Calculated properties

tetragonal Li2EuGeS4 in I-42m by PBE+D3 => volume 19.6 Å³ per atom
Ni3Sn-type Sc3In by revPBE => volume 23.9 Å³ per atom; vs measured: volume = 23.13 Å³/atom (diffraction)
CrS in C2/c by PET-OMATPES (a learned potential that was trained on r2SCAN), at its own relaxed structure and not DFT's (remark: in space group P6_3/mmc) => volume 16.7 Å³ per atom; vs measured: CrS (P63/mmc): volume = 14.81 Å³/atom (diffraction)
half-Heusler MnNiSb by AM05 => volume 16.4 Å³ per atom; vs measured: volume = 17.23 Å³/atom (diffraction)
fluorite-type AuGa2 by HSEsol => volume 18.4 Å³ per atom; vs measured: volume = 18.57 Å³/atom (diffraction)
rock-salt strontium monoselenide in Fm-3m by r2SCAN+D4 => volume 30.6 Å³ per atom; vs measured: volume = 30.23 Å³/atom (diffraction)
ThSi2-type barium digermanide by AM05 => volume 27.3 Å³ per atom; vs measured: volume = 27.93 Å³/atom (diffraction)
NaCl-type strontium monosulfide by LDA => volume 25.7 Å³ per atom; vs measured: volume = 27.14 Å³/atom (diffraction)
cubic strontium aluminum niobate (Sr2AlNbO6) in Fm-3m by r2SCANh => volume 11.7 Å³ per atom
1T-TiTe2 in P-3m1 by r2SCAN+D4 => volume 27.7 Å³ per atom; vs measured: volume = 26.76 Å³/atom (diffraction)
Sc5Ga3 in P63/mcm by revTPSS => volume 20.6 Å³ per atom
rock-salt calcium monotelluride by AM05 => volume 31.6 Å³ per atom; vs measured: volume = 31.93 Å³/atom (diffraction)
Ti2CS MAX phase by HSE06+D3 => volume 11.7 Å³ per atom; vs measured: volume = 12.49 Å³/atom (diffraction)
monoclinic KYbSiS4 in P21 by vdW-DF2 => volume 26.3 Å³ per atom; vs measured: volume = 24.10 Å³/atom (298 K, diffraction)
alpha-As2Te3 in C2/m by r2SCAN+D4 => volume 29.6 Å³ per atom; vs measured: volume = 28.25 Å³/atom (diffraction)
epsilon-Cu3Sn in Cmcm by optB88-vdW => volume 14.7 Å³ per atom; vs measured: volume = 14.29 Å³/atom (293 K, diffraction)
demicheleite-(Cl) (bismuth thiochloride) in Pnma by vdW-DF3-opt2 => volume 25.5 Å³ per atom; vs measured: volume = 25.33 Å³/atom (diffraction)
rhombohedral titanous fluoride by vdW-DF2 => volume 15.8 Å³ per atom; vs measured: volume = 14.53 Å³/atom (diffraction)
hcp elemental magnesium in P63/mmc by rev-vdW-DF2 => volume 22.8 Å³ per atom; vs measured: volume = 23.24 Å³/atom (diffraction)
orthorhombic trinickel boride (Ni3B) in Pnma by optB88-vdW => volume 9.5 Å³ per atom; vs measured: volume = 9.48 Å³/atom (293 K, diffraction)
cadmium germanium diphosphide chalcopyrite by HSE => volume 22.5 Å³ per atom; vs measured: volume = 22.15 Å³/atom (diffraction)
hexagonal rhenium diboride in P63/mmc by r2SCAN+rVV10 => volume 9.0 Å³ per atom; vs measured: volume = 9.08 Å³/atom (diffraction)
C14 CaMg2 by GGA-PBE => volume 28.3 Å³ per atom; vs measured: volume = 28.74 Å³/atom (293 K, diffraction)
cubic BaTiO3 in Pm-3m by r2SCAN+D3 => volume 12.6 Å³ per atom; vs measured: volume = 12.89 Å³/atom (diffraction)
wittichenite BiCu3S3 by BEEF-vdW => volume 20.5 Å³ per atom; vs measured: volume = 19.26 Å³/atom (diffraction)
LiNb3O8 in P21/c by RPBE => volume 12.3 Å³ per atom; vs measured: volume = 11.39 Å³/atom (diffraction)
orthorhombic bismuth selenide iodide (BiSeI) in Pnma by rev-vdW-DF2 => volume 33.0 Å³ per atom; vs measured: volume = 32.34 Å³/atom (293 K, diffraction)
zinc-blende InP in F-43m by rev-vdW-DF2 => volume 26.0 Å³ per atom; vs measured: volume = 25.27 Å³/atom (diffraction)
cubic silver metaantimonate (AgSbO3) in Fd-3m by GGA-PBE => volume 14.2 Å³ per atom; vs measured: volume = 13.44 Å³/atom (298 K, diffraction)
orthorhombic copper sulphate (CuSO4) in Pnma by revTPSS => volume 11.7 Å³ per atom; vs measured: volume = 11.36 Å³/atom (diffraction)
orthorhombic Ba2BiFeS5 in Pnma by LAK => volume 28.4 Å³ per atom; vs measured: volume = 26.52 Å³/atom (293 K, diffraction)
LuCo3B2 in P6/mmm by LAK => volume 11.0 Å³ per atom; vs measured: volume = 10.77 Å³/atom (diffraction)